Computed values

crystal	symmetry	system	experimental value	theory	theoretical direct band gap [eV]
SrTiO$_{3}$ (strontium titanate)	P6$_{3}$/mmc	biaxial ε$_{∥}$ = +1.2%, (0001) plane	unstrained SrTiO3 (cubic perovskite, Pm-3m): smallest direct gap = 3.75 eV (Γ-Γ)	DFT-LDA	1.659
ordered WS$_{1.5}$Se$_{0.5}$	P3m1	biaxial ε$_{∥}$ = +0.5%, (0001) plane	-	GGA-PBEsol	1.360
CdZnW2O8	P2	-	-	HSE06@PBE	4.736
HfSn2S4Se2	-	sheet, +2.4% biaxial strain in its plane	-	HSE06@PBE	1.877
HfSiN$_{2}$O	Cm	lattice parameters set to GeSiN$_{2}$O values	-	GGA-PBEsol	3.471
TaNbO5	Pmn21	+1.5% biaxial strain in the (010) plane	-	HSE06@PBE	4.510
GaB5N3P3	P-6m2	-	-	rev-vdW-DF2	0.655
ZnSe (zinc selenide)	-	under uniaxial strain of +2.4% in the [110] direction	unstrained ZnSe (F-43m): band gap = 2.67 eV (300 K, direct)	GGA-PBE	1.076
Bi$_{2}$Te$_{3}$ (bismuth telluride)	-	2D sheet, +2% in-plane biaxial strain	-	PBE+D3(BJ)	1.323
ordered Sn$_{0.75}$Ge$_{0.25}$Se	-	2D sheet	-	PBE+SOC	1.114
AgCl (silver chloride)	Fm$\bar{3}$m	lattice parameters set to AgBr values	unstrained AgCl (Fm-3m): smallest direct gap = 5.1 eV (roughly, at an unstated temperature, from the absorption edge)	GW (G0W0@PBE)	3.888
hafnium tin oxide (HfSnO$_{4}$)	P$\bar{3}$m1	biaxial ε$_{∥}$ = +2%, (0001) plane	-	rVV10	1.828
cubic perovskite strontium hafnate	-	-	SrHfO3 (Pnma): band gap = 6.1 eV (film, spectroscopic ellipsometry)	HSE06@PBE	5.854
γ-silicon nitride	Fd$\bar{3}$m	biaxial ε$_{∥}$ = -1.5%, (001) plane	unstrained Si3N4 (Fd-3m): band gap = 5.05 eV	r2SCAN+D3(BJ)	4.003
HfSSe	-	2D sheet	-	HSE	2.411
GeS (germanium monosulfide)	R3m	-	GeS (Pnma): smallest direct gap = 1.6 eV (single crystal, room-temperature absorption)	DFT-LDA	0.515
ordered Ge$_{0.75}$Si$_{0.25}$	C2/m	biaxial ε$_{∥}$ = +1.6%, (100) plane	-	r²SCAN	0.748
potassium cadmium mercury chloride (K$_{2}$CdHgCl$_{6}$)	P4/mmm	external pressure of 4.5 GPa	-	HSE	3.481
LiS	P63/mmc	-	-	BLYP	1.002
ordered Mg$_{0.5}$Zn$_{0.5}$O	P3m1	-	Mg0.5Zn0.5O (alloy, P63mc): band gap = 4.5 eV (film)	vdW-DF-C09	1.836
lead titanium tin oxide (Pb$_{2}$TiSnO$_{6}$)	I4/m	-	-	mBJ	2.966
ScN (scandium nitride)	F$\bar{4}$3m	lattice parameters set to InN values	unstrained ScN (rock-salt, Fm-3m): smallest direct gap = 2.1 eV	B3LYP	4.002
In5Ga3Se8	P3m1	+1.2% shear strain between [0001] and [1-100]	-	DFT-LDA	0.193
ordered Ge$_{0.0625}$Si$_{0.9375}$	Amm2	biaxial ε$_{∥}$ = +0.5%, (010) plane	-	PBE0@PBE	1.870